With DFT-PBE, we obtain for tetragonal TiNbPb₂O₆ (P4/mmm) a cell volume per atom of 13.1 Å3/atom.
With DFT-PBEsol, we obtain for rhombohedral Co₃RuSi₈ (R3̄m) (at 8 GPa) a cell volume per atom of 12.6 Å3/atom.
With r2SCAN+D3(BJ), we obtain for rhombohedral Bi₃SbTe₆ (R3m) (-1% biaxial strain in the (0001) plane) a cell volume per atom of 34.1 Å3/atom.
Calculations on GaAs (-0.75% biaxial strain in the (110) plane) with DFT (LDA) yield a cell volume per atom of 22.0 Å3/atom. As measured, unstrained GaAs (F-43m) has a volume of 22.59 Å³/atom (diffraction).
Calculations on trigonal ordered W₀.₅Mo₀.₅N (P3m1) (+0.5% uniaxial strain along [11-20]) with DFT-PBE yield a cell volume per atom of 11.9 Å3/atom.
Calculations on Ge7Sn (Cm) with GFN1-xTB (tight binding) yield a cell volume per atom of 25.2 Å3/atom.
Calculations on spinel Ga₂MgO₄ (Fd3̄m) with DFT-PBE yield a cell volume per atom of 11.0 Å3/atom.
With DFT-PBE, we obtain for tetragonal GeYSbS₄ (I4̄m2) a cell volume per atom of 23.8 Å3/atom.
Calculations on rhombohedral GaN (R3̄m) with PET-OMAD-S (machine-learned potential) yield a cell volume per atom of 11.9 Å3/atom. When GaN (P63mc) is measured, the volume is 11.52 Å³/atom (diffraction).
Calculations on orthorhombic Co₃Mn₃Ge₂ (Amm2) with r2SCAN+rVV10 (remark: doubtful) yield a cell volume per atom of 12.8 Å3/atom.
Calculations on cubic BaZrO3 (Pm-3m) (+1.5% uniaxial strain along [001]) with PET-OMat-S (machine-learned potential) yield a cell volume per atom of 15.3 Å3/atom. When unstrained BaZrO3 (Pm-3m) is measured, the volume is 14.73 Å³/atom (diffraction).
With DFT-PBE, we obtain for rhombohedral MoTa (R3̄m) a cell volume per atom of 17.4 Å3/atom.
Calculations on trigonal ZnHgSSe (P3m1) (-1.2% biaxial strain in the (10-10) plane) with MACE-MPA-0 (machine-learned potential) yield a cell volume per atom of 25.0 Å3/atom.
Calculations on orthorhombic AlInO₃ (Imma) with SevenNet-0 (machine-learned potential) yield a cell volume per atom of 10.3 Å3/atom.
With DFT-PBE, we obtain for cubic PtRu₃ (Pm3̄m) a cell volume per atom of 14.2 Å3/atom.
With DFT-r2SCAN, we obtain for half-Heusler NbRuSb (F-43m) a cell volume per atom of 19.5 Å3/atom.
With DFT-PBEsol, we obtain for trigonal KBMo₂O₈ (P3̄m1) (at 1.5 GPa) a cell volume per atom of 13.5 Å3/atom.
With PBE+D3, we obtain for wurtzite InSb (+2.4% uniaxial strain along [1-100]) a cell volume per atom of 36.3 Å3/atom. Experimentally, unstrained InSb (F-43m) has a volume of 33.98 Å³/atom (diffraction).
With GFN1-xTB (tight binding), we obtain for AgBr (F-43m) a cell volume per atom of 31.6 Å3/atom. As measured, AgBr (Fm-3m) has a volume of 24.07 Å³/atom (diffraction).
With DFT-PBEsol, we obtain for hexagonal NbMg₁₄Na (P6̄m2) a cell volume per atom of 22.1 Å3/atom.
With DFT-PBEsol, we obtain for trigonal GaInSeTe (P3m1) a cell volume per atom of 30.1 Å3/atom.
Calculations on cubic TaGaSr₂O₆ (Fm3̄m) (+2% biaxial strain in the (110) plane) with PET-OMat-S (machine-learned potential) yield a cell volume per atom of 13.1 Å3/atom. As measured, unstrained TaGaSr2O6 (I4/m) has a volume of 12.27 Å³/atom (298 K, diffraction).
Calculations on monoclinic Al₃GaZn₂O₈ (Cm) (+3% uniaxial strain along [010]) with MACE-MPA-0 (machine-learned potential) yield a cell volume per atom of 10.5 Å3/atom.
Calculations on beta-Ge₃N₄ (P6₃/m) with DFT-PBE yield a cell volume per atom of 12.7 Å3/atom.
Calculations on monoclinic BaSb₂ (P2₁/m) with DFT-PBE yield a cell volume per atom of 36.5 Å3/atom.
With PBE+U, we obtain for hexagonal Fe₂MgCs₃F₉ (P6₃/mmc) a cell volume per atom of 16.6 Å3/atom.
Calculations on ScAlN2 (R-3m) with DFT-PBE yield a cell volume per atom of 10.0 Å3/atom.
With PET-MAD-S 1.6 (machine-learned potential), we obtain for orthorhombic AlW₂N₃ (Immm) (at 16 GPa) a cell volume per atom of 9.0 Å3/atom.
With DFT-r2SCAN, we obtain for Cu3GaN (Pm-3m) a cell volume per atom of 12.3 Å3/atom.
With MACE-MPA-0 (machine-learned potential), we obtain for trigonal Zn₂CdMgS₄ (P3m1) (+3% uniaxial strain along [0001]) a cell volume per atom of 22.7 Å3/atom.
With DFT-PBE, we obtain for cubic ordered Sn₀.₂₅Si₀.₇₅C (P4̄3m) (+1.6% uniaxial strain along [111]) a cell volume per atom of 11.9 Å3/atom.
Calculations on ScSbGe2Te2 (P4mm) (-1% biaxial strain in the (001) plane) with PET-MAD-S 1.6 (machine-learned potential) yield a cell volume per atom of 23.9 Å3/atom.